First-principles data

Task: estimate the hybrid DFT (HSE06) result for rhombohedral Ba2CeZrO6 (space group R-3, no. 148).
Answer: calculated band-gap energy 4.27 eV

Q: What does GW (G₀W₀@r2SCAN) give for wurtzite aluminum nitride?
A: The calculated band-gap energy is 6.37 eV.
Experimentally, it has a band gap of 6.2 eV (2H, direct).

Task: estimate the r2SCAN+U result for NiMnCr2O6 (space group R3).
Answer: calculated band-gap energy 1.14 eV

Task: estimate the hybrid DFT (HSE06) result for orthorhombic NaCoO2 (sodium cobalt oxide) (space group Pna2_1, no. 33).
Answer: calculated band-gap energy 2.96 eV

Task: estimate the hybrid DFT (HSE06) result for trigonal YCuTeS (space group P3m1, no. 156).
Answer: calculated band-gap energy 1.67 eV

Task: estimate the DFT (r2SCAN) result for monoclinic Mg7Cd2Fe21O39N (space group Cm, no. 8).
Answer: calculated band-gap energy 0.48 eV

Task: estimate the hybrid DFT (HSE06) result for cubic Sr4Nd4N2H7F7 (space group F-43m, no. 216) (remark: 4f levels left out).
Answer: calculated band-gap energy 2.60 eV

Task: estimate the hybrid DFT (HSE06) result for trigonal ZnGaAlAs2Se (space group P3m1, no. 156).
Answer: calculated band-gap energy 1.84 eV

Q: What does DFT (r2SCAN) give for tetragonal BaZrN2 (space group I-42d, no. 122)?
A: The calculated band-gap energy is 2.65 eV.
When BaZrN2 (P4/nmm) is measured, the band gap is 1.97 eV (polycrystal, optical absorption edge).

Task: estimate the r2SCAN+U result for Cr3O5 (space group C2/c).
Answer: calculated band-gap energy 0.00 eV

Q: What does DFT (r2SCAN) give for Sm2YCuO5 (space group P-6m2) (remark: 4f levels left out)?
A: The calculated band-gap energy is 2.69 eV.

Q: What does hybrid DFT (HSE06) give for diamond cubic silicon (space group Fd-3m, no. 227)?
A: The calculated band-gap energy is 1.14 eV.
Experiment gives it a band gap of 1.12 eV (adamantine, 300 K).

Task: estimate the hybrid DFT (HSE06) result for TaWO4 (space group I41md).
Answer: calculated band-gap energy 0.00 eV

Task: estimate the HSE06 with spin-orbit coupling result for rhombohedral Sb2O (space group R-3m, no. 166).
Answer: calculated band-gap energy 0.00 eV

Task: estimate the r2SCAN+rVV10 result for monoclinic BeGe2P2 (space group C2, no. 5).
Answer: calculated band-gap energy 1.11 eV

Q: What does GW (G₀W₀@r2SCAN) give for monoclinic Nd4Al2O9 (remark: 4f levels left out)?
A: The calculated band-gap energy is 6.26 eV.

Q: What does hybrid DFT (HSE06) give for orthorhombic BaTaO2N (barium tantalum oxynitride) (space group Pmc2_1, no. 26)?
A: The calculated band-gap energy is 2.35 eV.
When BaTaO2N (perovskite, Pm-3m) is measured, the optical gap is 1.9 eV (powder, 298 K, diffuse reflectance onset).

Q: What does r2SCAN+U give for orthorhombic YCrNbO6 (space group Pna2_1, no. 33)?
A: The calculated band-gap energy is 0.85 eV.

Q: What does hybrid DFT (HSE06) give for NaMgIrH6 (space group P-43m)?
A: The calculated band-gap energy is 4.81 eV.

Task: estimate the hybrid DFT (HSE06) result for KCrTe2 (space group R-3m).
Answer: calculated band-gap energy 0.72 eV

Task: estimate the hybrid DFT (HSE06) result for hexagonal Li3Ba2EuBi3 (space group P6_3/mcm, no. 193).
Answer: calculated band-gap energy 0.81 eV

Q: What does hybrid DFT (HSE06) give for monoclinic CuFe2GeC2O4F12 (space group C2/c, no. 15)?
A: The calculated band-gap energy is 4.46 eV.

Task: estimate the HSE06 with spin-orbit coupling result for monoclinic PoTeSe (space group P2_1/m, no. 11).
Answer: calculated band-gap energy 0.00 eV

Task: estimate the DFT (r2SCAN) result for triclinic Cu2SiO5 (space group P-1, no. 2).
Answer: calculated band-gap energy 0.69 eV

Task: estimate the DFT (r2SCAN) result for monoclinic Cu2HfO3 (space group P2_1/c, no. 14).
Answer: calculated band-gap energy 1.00 eV

Q: What does hybrid DFT (HSE06) give for monoclinic AuGeP (space group P2_1/c, no. 14)?
A: The calculated band-gap energy is 0.73 eV.

Q: What does hybrid DFT (HSE06) give for Pb2SnO4 (space group Pbam)?
A: The calculated band-gap energy is 3.17 eV.

Task: estimate the hybrid DFT (HSE06) result for rhombohedral MgZnTc2O6 (space group R3, no. 146).
Answer: calculated band-gap energy 2.76 eV

Q: What does r2SCAN+U give for triclinic FeScTaO5 (space group P-1, no. 2)?
A: The calculated band-gap energy is 2.66 eV.

Q: What does r2SCAN+rVV10 give for orthorhombic Rh2RuTe6 (space group Pnnm, no. 58)?
A: The calculated band-gap energy is 0.00 eV.

Task: estimate the r2SCAN+U result for monoclinic V7WO16 (space group Cm, no. 8).
Answer: calculated band-gap energy 0.10 eV

Q: What does G0W0 with spin-orbit coupling give for Bi2O3 (space group Fd-3m)?
A: The calculated band-gap energy is 3.87 eV.
Experimentally, Bi2O3 (α, P21/c) has a band gap of 2.84 eV (powder).